According to r2SCAN, a (110) slab of TaMn in Pm-3m, no. 221 (8.6 Å film) has a vacuum work function of 4.80 eV.
According to PBEsol, neutral antisite Ag on the Cu sublattice (Ag_Cu) in Au₄AgCu₂ in Pbam, no. 55 (28-atom cell, from the pure elements) has a formation energy E_f of 0.26 eV.
According to r2SCAN, Se-site Cl (Cl_Se) in chalcopyrite CuBSe₂ (1 in 16) has a substitution energy of 0.87 eV.
According to PBEsol, a (010) slab of HfTiSi₂O₈ in Immm, no. 71 (9.4 Å film) has a valence band maximum below the vacuum level of 7.47 eV.
According to PET-OMat-S (machine-learned potential), Sc₄PdAg₃ in P4/mmm, no. 123 has a Hill-averaged shear modulus GH of 25.77 GPa, a Hill-averaged Young's modulus of 70.12 GPa, an elastic stiffness constant C11 of 101.9 GPa, an elastic stiffness constant C12 of 73.45 GPa, an elastic stiffness constant C13 of 76.10 GPa and an elastic stiffness constant C33 of 98.83 GPa.
At the r2SCAN level, a (010) slab of Bi₃AsSe₃ in P2₁/m, no. 11 (6.3 Å film) shows a calculated direct gap Eg,dir of 0.415 eV.
According to PBEsol, the (100) surface of Y5SnS4 in I4/m (13.3 Å film) has a γ_surf of 0.86 J/m^2.
At the PBEsol level, neutral antisite Cu on the Mn sublattice (Cu_Mn) in MnCu₂Al Heusler alloy in Fm-3m, no. 225 (32-atom cell, from the pure elements) shows a formation energy E_f of -0.01 eV.
According to HSEsol, La₂Au₃AgAl₄ in P-4m2, no. 115 has an electronic DOS in a window of about ±0.4 eV centered on the Fermi energy of 0.438 states/eV per atom.
At the r2SCAN level, Si₄CGe₃ in P3m1, no. 156 shows an a of 3.710 Å, a cell parameter along the c axis of 12.39 Å, a crystallographic density Dx of 3.848 g/cm3, a mean distance to the closest neighbouring atom of 2.218 Å and a shortest interatomic distance of 1.929 Å.
At the r2SCAN+SOC level, Ta-site Bi (Bi_Ta) in Ta₂Co in I4/mcm, no. 140 (1 in 16) shows an electronic DOS in a window of about ±0.4 eV centered on the Fermi energy of 0.879 states/eV per atom.
According to r2SCAN, La4OsRhFe2Si8 in Cm has a mean nearest-neighbour (NN) distance of osmium for a coordination number of 4 of 2.343 Å and a mean nearest-neighbour (NN) distance of rhodium for a coordination number of 4 of 2.354 Å.
According to mBEEF, neutral antisite La on the Y sublattice (La_Y) (site 1 of 2) in LaY₃Pd₁₂ in P4/mmm, no. 123 (32-atom cell, from the pure elements) (remark: doubtful: it includes the strain energy of another functional's geometry) has a formation energy E_f of 0.24 eV.
At the r2SCAN level, a neutral vacant Ca site (Va_Ca) in CaAuAl in Pnma, no. 62 (24-atom cell) shows an electronic DOS in a window of about ±0.4 eV centered on the Fermi energy of 0.411 states/eV per atom.
According to HISS, a (110) slab of RuIr₃ in P4/mmm, no. 123 (9.5 Å film) has a vacuum work function of 5.72 eV.
According to PET-MAD-S 1.6 (machine-learned potential), a (100) slab of TlSbO₄ in Cmmm, no. 65 (10.3 Å film) has a γ_surf of 1.88 J/m^2.
At the r2SCAN level, MgAg2TiS4 in I-4 shows a directionally averaged hole effective mass (harmonic mean) of 1.122 mₑ.
At the r2SCAN level, a two-dimensional structure of HfZrS₂Te₂ shows an a of 3.820 Å, a lattice parameter b of 6.601 Å and a thickness d from the bottommost to the topmost atom of 3.751 Å.
According to MACE-MPA-0 (machine-learned potential), a (100) slab of Mg₃La₂Co₂ in C2/m, no. 12 (14.9 Å film) has a γ_surf of 0.58 J/m^2.
At the DD-r2SCANH level, CsRbSn₂O₃ in R-3m, no. 166 shows a calculated maximum bandgap in the neighbourhood of the Fermi energy of 2.703 eV and a calculated energy of the lowest unoccupied state relative to the highest occupied state of 2.703 eV.
At the r2SCAN level, a (11-20) slab of InMnGaF₆ in P312, no. 149 (8.1 Å film) shows a γ_surf of 0.41 J/m^2.
At the r2SCAN level, the neutral Rh self-interstitial (Rhᵢ) in Rb₂KRhCl₆ in P-3m1, no. 164 (30-atom cell) shows a net magnetic moment of the simulation cell (spin only) of 1 μ_B and a largest local spin magnetic moment μ_spin of 0.388 μ_B.
According to PBEsol+SOC, a (001) slab of scheelite CeNbO₄ (5.6 Å film) has an electronic DOS in a window of about ±0.2 eV centered on the Fermi energy of 1.359 states/eV per atom, a largest local spin magnetic moment μ_spin of 0.862 μ_B and a highest atom-resolved orbital moment mL in absolute value of 0.837 μ_B.
At the r2SCAN level, Ta4NbIr5 in P4/mmm shows a volume per atom of 15.8 Å^3/atom.
According to r2SCAN, Ti-site Nb (Nb_Ti) in Cs₂Ag₂TiS₄ in P4₂/mcm, no. 132 (1 in 4) has a substitution energy of 2.10 eV.
According to HSE06, Au substituting for Hf (13-fold site) in Hf3Te2 in I4/mmm (1 in 15) (remark: doubtful: it includes the strain energy of another functional's geometry) has a substitution energy of 0.82 eV.
At the HSE06 level, a neutral Se-on-Sn antisite (site 2 of 2) in Sn2GeSe3 in P3m1 (24-atom cell, from the pure elements) (remark: doubtful: it includes the strain energy of another functional's geometry) shows a formation energy E_f of 1.87 eV.
According to r2SCAN, a (10-10) slab of Nb₂Co₃Ge in P6₃/mmc, no. 194 (8.4 Å film) has a vacuum work function of 4.32 eV.
At the optB88-vdW level, a (110) slab of IrIn₂ in Fm-3m, no. 225 (4.5 Å film) shows a vacuum work function of 4.48 eV.
At the r2SCAN level, the neutral Sr self-interstitial (Srᵢ) in SrCaSn in P31m, no. 157 (27-atom cell, from the pure elements) (remark: doubtful) shows a formation energy E_f of 3.07 eV.
At the r2SCAN level, the (100) surface of ScPd2Cu in I4/mmm (10.1 Å film) shows a vacuum work function of 3.85 eV.
According to DD-RSH-CAM, Bi-site Pt (Pt_Bi) (site 2 of 2) in β-BiTaO₄ (1 in 4) (remark: doubtful) has a calculated maximum bandgap in the neighbourhood of the Fermi energy of 2.614 eV. In experiments on undoped BiTaO4 (P-1), the band gap is 3.06 eV (powder, UV-vis diffuse reflectance).